hexagonal YNiSi [P-6m2, hexagonal] by DFT-r2SCAN -> shear modulus 43 GPa, E 114 GPa
rhombohedral Hg2SnSe2 [R-3m, rhombohedral], spin-restricted by r²SCAN+rVV10 -> volumetric mass density 9.03 g/cc, cohesive energy (E_coh) 2.31 eV/atom, DOS(EF) 0.423 per eV per atom
triclinic In2Sn3Si2 [P-1, triclinic] by DFT-r2SCAN -> volumetric mass density 5.50 g/cc, energy relative to competing phases 79 meV/atom, cohesive energy (E_coh) 3.34 eV/atom, DOS(EF) 0.09 per eV per atom
Li7O3 [R-3m] by DFT-r2SCAN (remark: the magnetic order is undecided) -> largest atom-resolved magnetic moment 0.14 μB, magnetisation μ0M 0.12 T, magnitude of the spin polarisation P at the Fermi energy 52 %
LiCrO2 [C2/c] by r²SCAN+U -> volumetric mass density 4.42 g/cc, energy relative to competing phases 47 meV/atom
TiAg5Hg [Pmma] by DFT-r2SCAN -> E_f -0.02 eV/atom
trigonal ScTi2Nb5S12 [P321, trigonal] by DFT-r2SCAN -> largest atom-resolved magnetic moment 0.47 μB, magnetisation μ0M 0.00 T, magnitude of the spin polarisation P at the Fermi energy 0.00 %, energy advantage of parallel spin alignment over the best alternative arrangement -15 meV per magnetic atom
tetragonal LuMoGe [P4/nmm, tetragonal] by DFT-r2SCAN -> net magnetic moment μ 0.08 μB/atom
orthorhombic GeSe3S [Pna21, orthorhombic] by r²SCAN+rVV10 -> volume 27.5 Å3/atom
monoclinic Cu2Co3O5 [Pc, monoclinic] by r²SCAN+U -> incompressibility 172 GPa
GaAlTa2O8 [I-4] by DFT-r2SCAN -> theoretical minimum vertical gap between the valence and conduction bands 4.16 eV
monoclinic Fe5Co2Al7 [P2/m, monoclinic] by DFT-r2SCAN -> incompressibility 147 GPa
orthorhombic CuSb2 [Pnnm, orthorhombic] by r²SCAN+rVV10 -> volumetric mass density 7.47 g/cc, cohesive energy (E_coh) 3.16 eV/atom, DOS(EF) 0.416 per eV per atom
orthorhombic ZnPd2SiO5 [P2221, orthorhombic] by DFT-r2SCAN -> E_f -1.59 eV/atom
orthorhombic Lu2NiO4 [Pbam, orthorhombic] by r²SCAN+U -> net magnetic moment μ 0.00 μB/atom
monoclinic Zn2PdIrS5 [P21, monoclinic] by r²SCAN+rVV10 -> volume 18.0 Å3/atom
orthorhombic In2GeTe4 [Cmc21, orthorhombic] by r²SCAN+rVV10 -> E_f -0.26 eV/atom
Ga3S4 [P2/c] by r²SCAN+rVV10 -> E_f -0.77 eV/atom
B2O3-II by r²SCANh -> volume 7.4 Å3/atom; vs measured: B2O3 (P3121): volume 9.05 Å³/atom (diffraction)
monoclinic AgTiNbO5 [Cm, monoclinic] by r²SCAN+rVV10 -> volumetric mass density 5.45 g/cc, energy relative to competing phases 43 meV/atom, cohesive energy (E_coh) 6.19 eV/atom
tetragonal CuRh2O4 [I41/amd, tetragonal] by r²SCAN+U -> volumetric mass density 7.24 g/cc, energy relative to competing phases 26 meV/atom, DOS(EF) 0.23 per eV per atom
hexagonal CsFeO2 [P6322, hexagonal] by r²SCAN+U -> volumetric mass density 4.78 g/cc, energy relative to competing phases 95 meV/atom
monoclinic SrLa2MnO6 [C2/c, monoclinic] by r²SCAN+U -> E_f -3.11 eV/atom
Co6RhPt [P-6m2] by DFT-r2SCAN -> volumetric mass density 11.44 g/cc, energy relative to competing phases 17 meV/atom, cohesive energy (E_coh) 4.98 eV/atom, DOS(EF) 0.81 per eV per atom